## Bi2FeAlO6 (R-3), -2% biaxial strain in the (0001) plane
LDA+U results
harmonic mean of the directional hole effective masses: 1.212 m₀
maximum local spin moment: 4.183 μB
strain energy: 10.62 meV/atom
mean in-plane stress (negative in compression): -7.812 GPa

## Cu7In3 (C2)
DFT-PBE results
D(E) averaged from about 0.2 eV below to about 0.2 eV above EF: 0.265 states/eV per atom

## Ag1 Ru3 (No. 71)
DFT-PBE results
D_calc: 11.20 g/cc
nearest-neighbor distance averaged over all atoms: 2.584 Å
unit-cell edge length a: 2.743 Å
cell length b: 4.601 Å
unit-cell edge length c: 9.656 Å
mean bond length between the Ag site and its 14 nearest neighbours: 2.916 Å

## ordered Sn0.5Si0.5O2 (No. 186)
SevenNet-0+D3(BJ) (machine-learned potential) results
remark: without LO-TO splitting
maximum zone-center phonon frequency (no LO-TO splitting): 1147 1/cm

## GST-124 (GeSb2Te4), freestanding sheet
DFT-PBE results
ionisation energy: 4.9 eV

## Cd1 S2 Sn1 (No. 123), under uniaxial strain of +3% in the [100] direction, other dimensions fixed
DFT (r2SCAN) results
remark: without LO-TO splitting
maximum zone-center phonon frequency (no LO-TO splitting): 188 1/cm

## zinc-blende mercuric selenide
MACE-MPA-0 (machine-learned potential) results
shear modulus (VRH average): 13.29 GPa
Young's modulus E in the Hill approximation: 35.90 GPa
C11: 48.88 GPa
C12: 35.49 GPa
C44: 20.98 GPa
Poisson's ratio (Hill): 0.350
measured: shear modulus = 14.8 GPa (isotropic average of measured elastic constants), C11 = 69 GPa (0 K, 10 MHz ultrasonic pulse-echo), C12 = 46.4 GPa (ultrasonic), C44 = 22 GPa (cubic), Poisson's ratio = 0.361 (isotropic average of measured elastic constants)

## ordered Mg0.6Zn0.4O (No. 166)
DFT (r2SCAN) results
harmonic mean of the directional hole effective masses: 1.230 m₀

## Re1 Ta1 (No. 65), +0.5% [010] uniaxial strain
DFT (LDA) results
cell volume per atom: 16 A^3/atom

## ordered SnS0.5Se1.5, freestanding sheet
DFT-PBE results
harmonic mean of the directional hole effective masses: 0.390 m₀

## Ga6 Gd1 Na1 (No. 123)
CHGNet 0.3.0 (machine-learned potential) results
cell volume per atom: 20 A^3/atom

## Co1 Ge1 Ni1 Si1 (No. 25), biaxially strained by -3% in the (100) plane
SevenNet-0 (machine-learned potential) results
strain energy: 12.38 meV/atom
mean in-plane stress (negative in compression): -4.354 GPa

## MgZn4S4Se (R3m), +2.4% biaxial strain in the (0001) plane
DFT-PBEsol results
strain component in the direction normal to (0001): -1.568 %

## t-zirconium oxide
DFT (LDA) results
cell volume per atom: 11 A^3/atom
measured: volume = 11.16 Å³/atom (diffraction)

## beta-trisilicon tetranitride (No. 176), P63 starting geometry
DFT-PBEsol results
formation energy: -1.3 eV/atom
measured: formation enthalpy = -828 kJ/mol (powder, 298.15 K, fluorine combustion calorimetry)

## Bi2 Sr1 V1 (No. 139)
SevenNet-0 (machine-learned potential) results
C44: 12.60 GPa

## Br6 Cd1 Cs2 Pb1 (No. 225), biaxially strained by -1% in the (001) plane
DFT-PBEsol results
harmonic mean of the directional hole effective masses: 0.481 m₀
strain energy: 1.403 meV/atom
mean in-plane stress (negative in compression): -0.603 GPa

## ordered CaS0.5Se0.5 (No. 187)
DFT (r2SCAN) results
cell volume per atom: 30 A^3/atom

## TlSrLaWO6 (F-43m)
revPBE results
electron band mass: 0.66 m₀

## Ni5 Pd2 Pt1 Si8 (No. 6)
PET-OMat-S (machine-learned potential) results
shear modulus (VRH average): 58.55 GPa
Young's modulus E in the Hill approximation: 156.4 GPa

## Ca1 O3 (No. 25)
SevenNet-0 (machine-learned potential) results
remark: doubtful: it relaxed to a cell whose proportions differ from the given one's by over 8%; without LO-TO splitting
maximum zone-center phonon frequency (no LO-TO splitting): 426 1/cm

## ordered Ta1.5Nb0.5C (No. 10)
DFT (r2SCAN) results
cell volume per atom: 14 A^3/atom

## CoTaSi2 (Pmmm)
DFT-PBE results
D(E) averaged from about 0.2 eV below to about 0.2 eV above EF: 0.733 states/eV per atom
average vF: 3.432 10⁵ m/s

## wurtzite cadmium(II) telluride (No. 186), +0.5% [1-100] uniaxial strain
Stillinger-Weber (force field) results
lowest optical phonon frequency at Γ (imaginary shown as negative): 47.48 1/cm

## C5 Hf1 Si4 (No. 160)
PET-OMat-S (machine-learned potential) results
cell volume per atom: 11 A^3/atom

## Hf2 Se8 Sn1 Zr1 (No. 121)
DFT (r2SCAN) results
computed Eg (direct): 1.070 eV

## Ca3Zn4As4 (Immm), at 10 GPa
DFT-PBEsol results
unit-cell edge length a: 3.837 Å
cell length b: 7.861 Å
unit-cell edge length c: 12.88 Å
D_calc: 5.826 g/cc
nearest-neighbor distance averaged over all atoms: 2.559 Å
shortest center-to-vertex distance in the As coordination polyhedron: 2.408 Å

## Ag1 Cs1 O1 (No. 63)
DFT-PBEsol results
cell volume per atom: 29 A^3/atom
measured: Ag1 Cs1 O1 (I4/m): volume = 27.01 Å³/atom (diffraction)

## C1 Ge5 Si2 (No. 156), under uniaxial strain of +3% in the [11-20] direction, other dimensions fixed
DFT-PBEsol results
strain energy: 7.827 meV/atom
applied uniaxial stress (σ > 0 for tension): 4.350 GPa

## Al1 Ga2 N3 (No. 164)
DFT-PBE results
D_calc: 6.197 g/cc
nearest-neighbor distance averaged over all atoms: 2.091 Å
unit-cell edge length a: 2.974 Å
unit-cell edge length c: 7.292 Å
mean bond length between the Ga site and its 6 nearest neighbours: 2.124 Å

## Ni4 P3 S5 (No. 146)
DFT-PBEsol results
cell volume per atom: 14 A^3/atom

## lutetium orthotantalate (LuTaO4) (No. 13)
SevenNet-0 (machine-learned potential) results
cell volume per atom: 13 A^3/atom
measured: volume = 11.92 Å³/atom (diffraction)